At the PBE level, Ba4SrZr5O15 in Cmmm, orthorhombic (+2.25% equibiaxial strain in (001), other strain components zero) shows a harmonic average of the effective mass of holes over crystal directions of 1.350 m_0 and an avg. in-plane stress (+ = tension) of 7.314 GPa.
According to GW (G0W0@PBE), CaMgFeH6 in F-43m, cubic (-0.75% equibiaxial strain in (110)) has a calculated min. direct gap of 2.644 eV.
According to PBEsol, CdIn2O4 in Imma (+1.5% biaxial strain in the (001) plane, other dimensions held) (remark: doubtful) has a strain energy per atom of 5.288 meV atom⁻¹.
At the PBE level, TaVCSi in R3m (+2.25% biaxial strain in the (0001) plane) shows a lattice constant a of 3.109 Å, a lattice parameter c of 19.00 Å, a mass density of 8.521 g cm⁻³, an average distance from each atom to its closest neighbor of 2.240 Å, a shortest bond length from Si to its first coordination sphere of 2.664 Å and a distance from silicon to the furthest atom in its first coordination sphere of 3.109 Å.
According to SCAN, PbPd2O3 in Cmmm has an electronic density of states near the Fermi level (within about 0.2 eV) of 0.469 states/eV per atom.
At the LDA level, Y6ScInN8 in C2/m, monoclinic shows a formation energy per atom of -1.90 eV/atom.
According to LDA, hcp Au has an electronic density of states near the Fermi level (within about 0.2 eV) of 0.297 states/eV per atom, a mean carrier speed at the Fermi energy of 12.93 10⁵ m/s, a modulus of rigidity (Hill average) of 32.35 GPa, a Young's modulus (Voigt–Reuss–Hill average) of 91.89 GPa, an energy relative to fcc of 10.17 meV atom⁻¹ and an isotropic Poisson ratio (VRH) of 0.420. As measured, Au (Fm-3m) has a shear modulus of 28.5 GPa (polycrystal, hard drawn), a Young's modulus of 82.7 GPa (wrought) and a Poisson's ratio of 0.42.
According to LDA, Fe3Co2Ni in P4/mmm, tetragonal has a modulus of rigidity (Hill average) of 52.19 GPa, a Young's modulus (Voigt–Reuss–Hill average) of 146.0 GPa, an elastic tensor component C11 of 256.4 GPa, an elastic tensor component C12 of 247.6 GPa, an elastic tensor component C13 of 226.6 GPa and an elastic tensor component C33 of 255.4 GPa.
According to PBEsol, ZrC in P63mc (started as P63mc (form 2)) has a mean atomic volume of 15.9 Å3/atom. In the lab, ZrC (Fm-3m) shows a volume of 12.98 Å³/atom (298 K, diffraction).
At the GW (G0W0@PBE) level, zinc-blende AlN (under uniaxial strain of +2% in the [001] direction, other dimensions fixed) shows a calculated min. direct gap of 5.182 eV. In the lab, AlN (F-43m) shows a smallest direct gap of 5.93 eV (film, spectroscopic ellipsometry).
At the LAK level, InGa6AlN8 in Cm, monoclinic (under uniaxial strain of -1.5% in the [100] direction) shows a harmonic average of the effective mass of holes over crystal directions of 0.690 m_0.
At the GLLB-SC level, O3-LiCoO2 (-0.5% equibiaxial strain in (11-20)) (remark: doubtful) shows a me* of 1.73 m_0.
At the PET-OMat-S+D3(BJ) (machine-learned potential) level, InGaS2 in P-6m2, hexagonal shows an elastic tensor component C44 of 15.06 GPa and an isotropic Poisson ratio (VRH) of 0.230.
At the BLYP level, HfNb2CN2 in P3m1, trigonal (-1.5% equibiaxial strain in (0001)) shows a calculated band-gap energy of 0.00 eV.
According to PBE, HgMnTe2 in Cm, monoclinic (at the lattice parameters of CdMnTe2) has a largest local magnetic moment (spin contribution) of 4.636 μB.
At the PBEsol level, normal spinel MgAl2O4 (-1% equibiaxial strain in (001)) shows a lowest zone-center optical phonon frequency (negative if imaginary) of 251.8 1/cm, an average ε∞ of 3.077, a directionally averaged long-wavelength refractive index of 1.754 and a double refraction (ne − no) of 0.006. Experimentally, unstrained MgAl2O4 (Fd-3m) has an electronic permittivity of 2.95 (square of refractive index, labelled sodium D line). Experimentally, unstrained MgAl2O4 (spinel, Fd-3m) has a refractive index of 1.718 (isotropic).
At the PET-OMAD-S (machine-learned potential) level, AlB5N4Sb2 in Cm, monoclinic shows a lowest zone-center optical phonon frequency (negative if imaginary) of 59.97 1/cm.
At the vdW-DF-cx level, Na2Au4CdS4 in Ibam, orthorhombic shows a harmonic average of the effective mass of holes over crystal directions of 0.945 m_0.
At the r2SCAN+D4 level, HInO2 in Pmn2_1, orthorhombic (-3.6% equibiaxial strain in (001)) shows a calculated band-gap energy of 2.77 eV. In the lab, HInO2 (Pmn21) shows an optical gap of 3.7 eV (at an unstated temperature, by diffuse reflectance, on a powder).
At the AM05 level, a freestanding sheet of Ga2Sb2S3Te2Se shows a me* of 0.72 m_0.
According to r2SCAN, bcc Fe in Im-3m, cubic (+1% equibiaxial strain in (001)) has an electronic density of states near the Fermi level (within about 0.2 eV) of 0.732 states/eV per atom, a mean carrier speed at the Fermi energy of 4.424 10⁵ m/s, a spin polarisation of the electronic states near the Fermi level of -67.17 % and a largest local magnetic moment (spin contribution) of 2.691 μB. When unstrained Fe (Im-3m) is measured, the ordered moment is 2.2 μB (for Fe, neutron scattering).
According to PBE, InGaZnO4 in R3m, rhombohedral (+1.5% equibiaxial strain in (0001), other strain components zero) has an average distance from each atom to its closest neighbor of 2.027 Å, a shortest bond length from O to its first coordination sphere of 1.967 Å and a distance from oxygen to the furthest atom in its first coordination sphere of 2.243 Å.
According to r2SCAN, Na2ThF6 in P-62m has a mean atomic volume of 13.0 Å3/atom.
At the PBEsol level, CdZnSn4O10 in Amm2, orthorhombic (-2% equibiaxial strain in (010)) shows a strain energy per atom of 8.728 meV atom⁻¹ and an avg. in-plane stress (+ = tension) of -4.871 GPa.